Calculated properties

MgLu4Pd2Zn (R-3m), +1.2% biaxial strain in the (0001) plane | PBE | a: 5.016 Å | c-axis lattice parameter: 24.11 Å | ρ_calc: 9.503 g/cm3 | average nearest-neighbor distance: 2.981 Å | shortest Mg–neighbor distance in the first coordination shell: 3.099 Å | distance from Mg to its farthest first-shell neighbor: 3.447 Å
C1 Na6 Te1 (P-6m2, #187) | PBEsol | a: 5.040 Å | c-axis lattice parameter: 9.095 Å | ρ_calc: 2.304 g/cm3 | average nearest-neighbor distance: 2.692 Å
ordered W0.375Mo0.625N (Cm, #8), +3% biaxial strain in the (001) plane | PBE | a: 10.25 Å | unit-cell edge length b: 5.920 Å | c-axis lattice parameter: 5.586 Å | ρ_calc: 11.21 g/cm3 | average nearest-neighbor distance: 2.168 Å | shortest W–neighbor distance in the first coordination shell: 2.139 Å
Ni1 Pd1 Si1 (P3m1, #156), +1% uniaxial strain along [1-100] | PBEsol | a: 3.971 Å | c-axis lattice parameter: 5.577 Å | ρ_calc: 8.488 g/cm3 | average nearest-neighbor distance: 2.348 Å | shortest Ni–neighbor distance in the first coordination shell: 2.229 Å | distance from Ni to its farthest first-shell neighbor: 2.938 Å
Cd1 Fe3 Sn1 (R3m, #160), +1.5% biaxial strain in the (0001) plane | PBE | a: 5.376 Å | c-axis lattice parameter: 19.76 Å | ρ_calc: 8.029 g/cm3 | average nearest-neighbor distance: 2.576 Å | shortest Sn–neighbor distance in the first coordination shell: 2.700 Å | distance from Sn to its farthest first-shell neighbor: 3.107 Å
Ir1 La1 P1 (I41md, #109) | r²SCAN | a: 4.167 Å | c-axis lattice parameter: 14.27 Å | ρ_calc: 9.705 g/cm3 | average nearest-neighbor distance: 2.628 Å | shortest Ir–neighbor distance in the first coordination shell: 2.390 Å | distance from Ir to its farthest first-shell neighbor: 2.397 Å [experimental value: a = 4.149, c = 14.278 Å (X-ray diffraction)]
LiCu2F5 (Cmcm) | PBEsol | a: 3.832 Å | unit-cell edge length b: 10.29 Å | c-axis lattice parameter: 9.723 Å | ρ_calc: 3.968 g/cm3 | average nearest-neighbor distance: 1.912 Å | shortest F–neighbor distance in the first coordination shell: 1.880 Å
Br2 N2 Sr2 Ti1 (I4/mmm, #139), at 5 GPa | PBEsol | a: 4.055 Å | c-axis lattice parameter: 15.17 Å | ρ_calc: 5.470 g/cm3 | average nearest-neighbor distance: 2.384 Å | shortest Sr–neighbor distance in the first coordination shell: 2.573 Å | distance from Sr to its farthest first-shell neighbor: 2.573 Å
PtSnWSe6 (P3m1) | rev-vdW-DF2 | a: 3.675 Å | c-axis lattice parameter: 17.59 Å | ρ_calc: 7.838 g/cm3 | average nearest-neighbor distance: 2.606 Å | shortest Sn–neighbor distance in the first coordination shell: 2.696 Å | distance from Sn to its farthest first-shell neighbor: 2.698 Å
ilmenite-type NiTiO3, +2.4% biaxial strain in the (0001) plane | PBE | a: 5.187 Å | c-axis lattice parameter: 13.54 Å | ρ_calc: 4.881 g/cm3 | average nearest-neighbor distance: 1.940 Å | shortest O–neighbor distance in the first coordination shell: 1.903 Å | distance from O to its farthest first-shell neighbor: 2.134 Å [experimental value: unstrained NiTiO3 (R-3): density 5.097 g/cm³; unstrained NiTiO3 (R-3): a = 5.028, c = 13.767 Å (single crystal, 100 K, single-crystal X-ray diffraction)]
Ca4Fe6O13 (Fmm2) | PBE+U | a: 12.95 Å | unit-cell edge length b: 12.98 Å | c-axis lattice parameter: 9.156 Å
Ga1 Ti2 (P63/mmc, #194), at 2.5 GPa | LDA | a: 4.407 Å | c-axis lattice parameter: 5.274 Å | ρ_calc: 6.194 g/cm3 | average nearest-neighbor distance: 2.575 Å | shortest Ga–neighbor distance in the first coordination shell: 2.544 Å | distance from Ga to its farthest first-shell neighbor: 2.866 Å [experimental value: Ga1 Ti2 (B8_2 (Ni2In type), P63/mmc) at ambient pressure: a = 4.514 Å]
Cd1 Se1 Te2 Zn2 (P3m1, #156) | PBEsol | a: 4.281 Å | c-axis lattice parameter: 10.59 Å | ρ_calc: 5.705 g/cm3 | average nearest-neighbor distance: 2.572 Å
ordered Mg0.5Zn0.5O (P-4m2, #115) | PBE | a: 3.284 Å | c-axis lattice parameter: 4.550 Å | ρ_calc: 4.117 g/cm3 | average nearest-neighbor distance: 1.991 Å | shortest Zn–neighbor distance in the first coordination shell: 2.011 Å | distance from Zn to its farthest first-shell neighbor: 2.011 Å
TiMo3CN3 (P3m1), +1.6% biaxial strain in the (0001) plane | r²SCAN | a: 2.922 Å | c-axis lattice parameter: 11.13 Å | ρ_calc: 7.864 g/cm3 | average nearest-neighbor distance: 2.169 Å | shortest Mo–neighbor distance in the first coordination shell: 2.152 Å | distance from Mo to its farthest first-shell neighbor: 2.257 Å
Cu1 In2 S2 Sb1 (I-4m2, #119) | PBEsol | a: 4.209 Å | c-axis lattice parameter: 16.84 Å | ρ_calc: 5.334 g/cm3 | average nearest-neighbor distance: 2.475 Å
ordered Sc0.5Al0.5N (P3m1, #156) | PBE | a: 3.322 Å | c-axis lattice parameter: 10.52 Å | ρ_calc: 3.301 g/cm3 | average nearest-neighbor distance: 1.965 Å
Ni1 Sn2 Zn1 (P-3m1, #164) | PBE | a: 4.241 Å | c-axis lattice parameter: 5.071 Å | ρ_calc: 7.600 g/cm3 | average nearest-neighbor distance: 2.600 Å | shortest Ni–neighbor distance in the first coordination shell: 2.535 Å | distance from Ni to its farthest first-shell neighbor: 2.664 Å
Ge1 Si5 (Cm, #8), -1.2% biaxial strain in the (001) plane | r²SCAN | a: 10.66 Å | unit-cell edge length b: 3.808 Å | c-axis lattice parameter: 12.80 Å | ρ_calc: 2.725 g/cm3 | average nearest-neighbor distance: 2.335 Å | shortest Ge–neighbor distance in the first coordination shell: 2.352 Å
P-AuBr | PBE+D3(BJ) | a: 4.187 Å | c-axis lattice parameter: 12.42 Å | ρ_calc: 8.446 g/cm3 | average nearest-neighbor distance: 2.492 Å | shortest Br–neighbor distance in the first coordination shell: 2.492 Å | distance from Br to its farthest first-shell neighbor: 2.492 Å [experimental value: a = 4.296, c = 12.146 Å (diffraction); AuBr (tetragonal): density 8.2 g/cm³ (298 K)]
Ga1 In5 P6 (P3m1, #156), +0.75% uniaxial strain along [0001] | PBEsol | a: 4.099 Å | c-axis lattice parameter: 20.29 Å | ρ_calc: 4.666 g/cm3 | average nearest-neighbor distance: 2.497 Å | shortest Ga–neighbor distance in the first coordination shell: 2.362 Å | distance from Ga to its farthest first-shell neighbor: 2.469 Å
Al1 Br2 Pb2 Pd3 (Imm2, #44), at 3 GPa | rev-vdW-DF2 | a: 3.920 Å | unit-cell edge length b: 4.394 Å | c-axis lattice parameter: 20.80 Å | ρ_calc: 8.533 g/cm3 | average nearest-neighbor distance: 2.688 Å | shortest Br–neighbor distance in the first coordination shell: 2.675 Å
Nb2 O6 Sr1 Ta1 (Amm2, #38), +1.6% uniaxial strain along [001] | LDA | a: 2.892 Å | unit-cell edge length b: 11.57 Å | c-axis lattice parameter: 7.411 Å | ρ_calc: 7.371 g/cm3 | average nearest-neighbor distance: 2.029 Å | shortest Nb–neighbor distance in the first coordination shell: 1.913 Å
C2 N2 S2 Sr1 (C2/c, #15) | r²SCAN | a: 10.02 Å | unit-cell edge length b: 6.608 Å | c-axis lattice parameter: 8.119 Å | ρ_calc: 2.519 g/cm3 | average nearest-neighbor distance: 1.519 Å | conventional unit-cell parameter β: 90.49 deg [experimental value: a = 9.855, b = 6.629, c = 8.196 Å (diffraction, on the paper's own axes)]